DFT results

Hf4PtSe5Te5 in P3m1 | HSE (remark: doubtful: it includes the strain energy of another functional's geometry) | formation energy: -1.10 eV per atom
BaRuO4 in I4_1/amd | r²SCAN | calculated smallest direct gap: 1.236 eV
Ga4AlAs2Sb3 in Imm2, (100) in-plane biaxial strain of +1% | PET-OMAD-S (machine-learned potential) | energy relative to the unstrained cell: 1.741 meV/atom | mean in-plane stress, positive in tension: 1.081 GPa
Ag6PNbS8 in P-4m2 | DD-RSH-CAM | calculated smallest direct gap: 3.665 eV
UCoP2 in I4/mmm | LDA | calculated band gap: 0.00 eV
VZrPtS6 in P3m1 | N12 (remark: doubtful: it includes the strain energy of another functional's geometry) | formation energy: -0.74 eV per atom
Cr3Au in Cmmm | r²SCAN (remark: not the ground state; doubtful) | density of states within about 0.2 eV of the Fermi level: 0.866 states/eV per atom | mean Fermi velocity: 3.403 10⁵ m/s
CoPt3Al12 in P4/mmm | GGA-PBEsol | volume: 14.4 Å³ per atom
FeTlO3 in R-3, +0.75% shear strain between [1-100] and [11-20] | r²SCAN | largest spin moment on one atom: 2.418 μB | energy relative to the unstrained cell: 0.107 meV/atom | shear stress: 0.342 GPa
GaAl4P2As3 in R3m | SevenNet-l3i5 (machine-learned potential) | shear modulus (Hill average): 34.57 GPa | Young's modulus (Hill average): 89.28 GPa | elastic constant C11: 124.6 GPa | elastic constant C12: 49.35 GPa | elastic constant C13: 39.30 GPa | elastic constant C33: 137.1 GPa
CuCN2 in P6_3/mmc | PET-OMat-S (machine-learned potential) | lowest optical phonon at the zone centre (negative if imaginary): 67.07 cm⁻¹
BaPdSn2 in C2/c | r²SCAN | density: 7.108 g/cm³ | mean distance to the nearest neighbour: 2.848 Å | lattice constant a: 6.675 Å | lattice constant b: 12.06 Å | lattice constant c: 6.243 Å | β of the conventional cell: 116.5 °
ZrTiV3Pt in R3m | GGA-PBEsol | formation energy: -0.40 eV per atom
CrRuIrGa in R3m, +2% uniaxial strain along [1-100] | HSEsol (remark: doubtful: the result may have an error that comes from the set-up or the analysis) | largest spin moment on one atom: 2.665 μB
ordered Mg0.5Cd0.5S in P-4m2 | HSE | volume: 24.0 Å³ per atom
alpha-BaCu2Se2, (001) in-plane biaxial strain of +2.4% | r²SCAN | volume: 22.4 Å³ per atom [measured: unstrained BaCu2Se2 (Pnma): volume = 21.75 Å³/atom (diffraction)]